First-principles data

B2 VRu by r2SCAN (remark: doubtful: a missing or small moment may come from starting with too little spin, or none) -> volume 13.3 Å^3/atom; vs experimental value: volume = 13.50 Å³/atom (diffraction)
Sr2AsI (R-3m), (11-20) surface, 18.2 Å film by r2SCAN -> IP 3.56 eV
YMn3AlGa3O12 (R-3) by HSE06 (remark: not the ground state) -> magnetic moment per atom 0.60 μB/atom
gray tin (tin), substitutional Y (Y_Sn), 1-in-32 replacement by SOGGA (remark: doubtful) -> energy of substitution 1.10 eV
WRuCu2Al6 (Amm2), neutral W-on-Cu antisite (14-fold site), 30-atom cell, from the pure elements by PBEsol -> formation energy E_f 0.32 eV
Nb4W2RuCu (R-3m), neutral Nb vacancy defect (v_Nb) (next to 3 Cu, 1 Ru and 4 W), supercell size: 32 atoms by PBEsol -> electronic density of states near the Fermi level (within about 0.4 eV) 0.631 states/eV per atom
HfTiGe2O8 (Imm2) by BEEF-vdW -> computed E_gap 1.55 eV
Ba3Ge4 (Immm), (100) face, 6.4 Å thick film by HSE06 -> computed E_gap 0.00 eV
MnV2ZrO6 (R3) by PBEsol -> maximum spin magnetic moment on a single atom 4.008 μB
β-tellurium trioxide, W substituting for Te (W_Te), 1-in-8 replacement by HSE06 -> unit cell dimension a 4.982 Å, cell parameter along the c axis 13.00 Å, average of the 6 shortest interatomic distances from the doping site 1.889 Å, atomic volume change ΔΩ/Ω0 1.405 %
AgRh3Ni4Pt (Cm) by r2SCAN -> mean separation ⟨d⟩ between platinum and its 12 closest neighbors 2.653 Å, mean separation ⟨d⟩ between nickel and its 12 closest neighbors 2.642 Å
TaPd6Te (P4/mmm), neutral Pd vacancy (next to 8 Pd, 2 Ta and 2 Te), 32-atom cell, from the pure elements by r²SCAN-L (remark: doubtful: it includes the strain energy of another functional's geometry) -> formation energy E_f 1.18 eV
Ba2UCu2S5 (C2/m), neutral Cu vacancy defect (v_Cu), supercell size: 30 atoms by PBEsol+U (remark: doubtful: the moment doesn't fit the electron count, so bands are partly filled on this k-mesh) -> net spin magnetization integrated over the cell 5.129 μB, maximum spin magnetic moment on a single atom 1.777 μB
TiAl4 (I4/m) by GAM (remark: doubtful: it includes the strain energy of another functional's geometry) -> formation energy per atom -0.22 eV/atom
ZnCdAs8 (P-1) by revTPSS (remark: doubtful: it includes the strain energy of another functional's geometry) -> alloy formation enthalpy from the P21/c parent compounds CdAs4 and ZnAs4 2.889 meV per atom
Ba2In (Pnma), (100) face, 11.7 Å thick film by r2SCAN -> electronic density of states near the Fermi level (within about 0.2 eV) 0.933 states/eV per atom
In5GaSe4S2 (P3m1), neutral In vacancy defect (v_In) (site 3 of 5), 36-atom cell, μi = μi(pure element) by rVV10 -> formation energy E_f 2.32 eV
ZrTiC (C2/m), (110) surface, 12.2 Å film by r2SCAN -> WF 3.03 eV
TiAg2Cu3Al4 (Cm), (010) face, 6.2 Å thick film by WC -> electronic density of states near the Fermi level (within about 0.2 eV) 0.472 states/eV per atom
YFePdSi2 (I-4m2), neutral Pd vacancy defect (v_Pd), supercell size: 25 atoms by HSEsol -> electronic density of states near the Fermi level (within about 0.4 eV) 0.301 states/eV per atom
Cs2Ni3S4 (Fmmm), neutral S-on-Ni antisite defect (S_Ni) (site 2 of 2), supercell size: 36 atoms by HSE06 -> average outward displacement of the defect's nearest neighbors 0.208 Å, max. displacement of host atoms 0.240 Å
MgZn2S3 (I-4m2) by PBEsol -> computed largest gap near EF 2.384 eV, computed energy gap between occupied and unoccupied states 2.384 eV
ZnCd3Te4 (P-43m) by r2SCAN -> formation energy per atom -0.56 eV/atom
aluminate sodalite Cd4Al6O12S, neutral Al vacancy defect (v_Al), supercell size: 46 atoms by DD-r²SCANH (remark: doubtful) -> computed largest gap near EF 2.733 eV
Cu6SnO8 (Fm-3m), neutral interstitial Cu (Cu_i), supercell size: 30 atoms by PBEsol -> electronic density of states near the Fermi level (within about 0.4 eV) 0.483 states/eV per atom
MnCr2O8, sheet by r2SCAN -> IP 9.01 eV
KCrS2O8 (P-3) by TASK -> maximum spin magnetic moment on a single atom 3.033 μB
W2O3I4 (C2/m) by PBEsol0 -> computed E_gap 0.69 eV
Ti5V3C2N2 (Cm), (010) face, 3.4 Å thick film by r2SCAN (remark: doubtful: the cells may be in different spin or electronic states, so their differences needn't come from the stated change) -> specific surface energy 2.56 J/m^2
PtCu3Zn4 (Pmma) by optB88-vdW -> electronic density of states near the Fermi level (within about 0.4 eV) 0.287 states/eV per atom
WPd4 (I4/m), (001) face, 9.6 Å thick film by r²SCAN+SOC -> electronic density of states near the Fermi level (within about 0.2 eV) 0.823 states/eV per atom
Y3O (P6322), neutral N interstitial (N_i), Y-rich environment, 24 atoms per supercell by MACE-MPA-0 (machine-learned potential) -> formation energy E_f -3.28 eV